First-principles data

In5GaP4Sb2 (C222), +0.5% uniaxial strain along [010]
functional: LDA
atomic volume: 26.9 A^3/atom

Cs2Sr2PBi (P4mm), -1.5% biaxial strain in the (100) plane
functional: SevenNet-l3i5 (machine-learned potential)
energy relative to the unstrained structure: 2.392 meV/atom
mean in-plane stress (negative in compression): -0.568 GPa

LaZnAs (Cmcm)
functional: vdW-DF3-opt2
DOS within ~0.4 eV of EF: 0.379 states/eV per atom

Al4NAs2Sb (I-42m), at 0.5 GPa
functional: TASK
calculated band gap: 1.55 eV

Cd2HgZnS4 (Pmm2)
functional: PET-OMat-S (machine-learned potential)
lowest optical-branch frequency at the BZ center (negative for an imaginary mode): 31.36 cm-1

SrMgSe4 (I222)
functional: r2SCAN
heat of formation: -1.18 eV/atom

Nb2Fe3Co (R-3m)
functional: r2SCAN
DOS within ~0.2 eV of EF: 0.893 states/eV per atom
spin polarization near EF: 20.94 %
max. atomic spin moment ms: 2.639 μ_B

CdZn2S3 (P63mc)
functional: HSE06
atomic volume: 21.8 A^3/atom

Pt7Sn (Fm-3m)
functional: PBEsol
heat of formation: -0.19 eV/atom

Mg2CdHgSe4 (I-4)
functional: r2SCAN
heat of formation: -0.98 eV/atom

orthorhombic tridymite (silicon dioxide) (C2221)
functional: r2SCAN+D3(BJ)
atomic volume: 14.4 A^3/atom
experiment: volume = 15.08 Å³/atom (diffraction)

TaNb3Mo3Al (R3)
functional: r2SCAN
a-axis length: 7.241 Å
length of lattice vector c: 8.869 Å
crystal density: 9.579 g cm⁻³
average nearest-neighbor distance ⟨dNN⟩: 2.627 Å

MnCo2Ge (Fm-3m), -4.5% biaxial strain in the (001) plane
functional: PBEsol+DMFT
largest local d moment surviving at long times in the paramagnet: 3.216 μ_B
largest instantaneous d-shell moment m_inst: 3.432 μ_B

Li2ThGeSe3S (Pm)
functional: revTPSS
harmonic average of the effective mass of holes over crystal directions: 0.492 m_0

TaW2Mo5 (I4/mmm)
functional: LDA
atomic volume: 15.4 A^3/atom

SrPtGaSn2 (Fmm2)
functional: HSE06
atomic volume: 24.2 A^3/atom

ScInS3 (P21/m)
functional: optB88-vdW
heat of formation: -1.44 eV/atom

magnesium germanium nitride (P3m1)
functional: GLLB-SC
remark: doubtful
harmonic average of the effective mass of holes over crystal directions: 0.931 m_0

ThSe2Cl2 (C2/m), +3% biaxial strain in the (001) plane, other dimensions held
functional: r2SCAN+D3(BJ)
average nearest-neighbor distance ⟨dNN⟩: 2.632 Å
shortest center-to-vertex distance in the Cl coordination polyhedron: 2.811 Å
longest Cl bond length in the first coordination shell: 2.856 Å

CuH4WNS4 (I-4)
functional: SCAN+rVV10
atomic volume: 15.5 A^3/atom

Ti2TaNbCu8 (C2/m), +2% biaxial strain in the (010) plane
functional: r2SCAN
lowest optical-branch frequency at the BZ center (negative for an imaginary mode): 79.73 cm-1

CdI2-type titanium(IV) telluride, +0.5% uniaxial strain along [1-100]
functional: PBEsol+DMFT
largest local d moment surviving at long times in the paramagnet: 0.127 μ_B
largest instantaneous d-shell moment m_inst: 1.544 μ_B
quasiparticle mass enhancement factor m*/mb: 1.151

Cu2NiSiO4 (P2/m), +1.6% uniaxial strain along [001]
functional: MACE-MPA-0 (machine-learned potential)
remark: without LO-TO splitting
top zone-centre optical mode: 697 cm-1

SrMg2Bi2 (I4/mmm)
functional: SevenNet-l3i5+D3(BJ) (machine-learned potential)
lowest optical-branch frequency at the BZ center (negative for an imaginary mode): 34.47 cm-1